Simulation summary

1. CaCl2 (space group Fm-3m): RPBE mean atomic volume 27.0 A^3/atom [experimental value: CaCl2 (Pnnm): volume 28.09 Å³/atom (diffraction)]
2. D022 TiAl3 (space group I4/mmm): PBE mean atomic volume 15.9 A^3/atom